| formula | symmetry | system | functional | volume [Å³/atom] | measured |
|---|---|---|---|---|---|
| trigonal Ba3Lu2WO9 (barium lutetium tungsten oxide) | P-3m1, #164 | - | r2SCANh | 14.9 | - |
| Cr2S3 | Fddd | - | DFT (PBE) | 17.5 | - |
| hexagonal YMn6GaGe5 (yttrium manganese gallium germanide) | P-6m2, #187 | - | DFT (r2SCAN) | 15.3 | - |
| tetragonal BaMnBiF (barium manganese bismuth fluoride) | P4/nmm, #129 | - | r2SCAN+rVV10 | 25.1 | - |
| tetragonal K2AgNbS4 (potassium silver niobium sulfide) | I-4, #82 | - | r2SCAN+rVV10 | 27.2 | K2AgNbS4 (Fddd): volume = 27.62 Å³/atom (diffraction) |
| orthorhombic CsAgCl2 | - | - | DFT (PBEsol) | 28.6 | volume = 29.84 Å³/atom (diffraction) |
| KCu2Se2 | I4/mmm | - | rev-vdW-DF2 | 21.2 | KCu2Se2 (Fmmm): volume = 21.91 Å³/atom (diffraction) |
| tetragonal RbRh2Ge2 (rubidium rhodium germanide) | I4/mmm, #139 | - | DFT (r2SCAN) | 22.9 | - |
| monoclinic Cs4SnF6 (cesium tin fluoride) | Cm, #8 | - | rVV10 | 24.8 | - |
| hexagonal antiperovskite cesium auride oxide | - | - | DFT (PBE) | 40.9 | volume = 37.49 Å³/atom (diffraction) |
| trigonal FrRa2SbBr2 | P-3m1, #164 | - | r2SCAN+rVV10 | 46.9 | - |
| tetragonal calcium tungstate | I4_1/amd, #141 | - | DFT (r2SCAN) | 15.0 | CaWO4 (I41/a): volume = 13.03 Å³/atom (diffraction) |
| orthorhombic KAg2SbS4 | I222, #23 | - | r2SCAN+rVV10 | 24.6 | KAg2SbS4 (I-42m): volume = 25.01 Å³/atom (diffraction) |
| tetragonal La2MnO4 (lanthanum manganese oxide) | I4/mmm, #139 | - | r2SCAN+rVV10 | 13.8 | - |
| orthorhombic CaH2B2O5 | Pmn2_1, #31 | - | r2SCAN+rVV10 | 8.3 | - |
| triclinic rubidium aluminum tungstate | P-1, #2 | - | DFT (r2SCAN) | 14.3 | - |
| trigonal Mg3AsP | P3m1, #156 | - | DFT (r2SCAN) | 20.3 | - |
| KIr4As3 | P4/mmm | no spin | DFT (r2SCAN) | 19.2 | - |
| monoclinic MgTiSeCl3 | P2_1/m, #11 | - | r2SCAN+U+rVV10 | 22.7 | - |
| rhombohedral Lu2Ni17 intermetallic | R-3m, #166 | - | DFT (r2SCAN) | 12.0 | - |
| monoclinic BaReO3Cl3 | P2_1, #4 | - | r2SCAN+rVV10 | 22.1 | - |
| triclinic (N2S3)(HSO4) | P-1, #2 | - | r2SCAN+D4 | 14.8 | - |
| orthorhombic Ca(OH)2·H2O | Pmc2_1, #26 | - | r2SCAN+D3 | 8.2 | - |
| α-aluminum oxyhydroxide | - | - | DFT (PBE) | 7.6 | volume = 7.38 Å³/atom (diffraction) |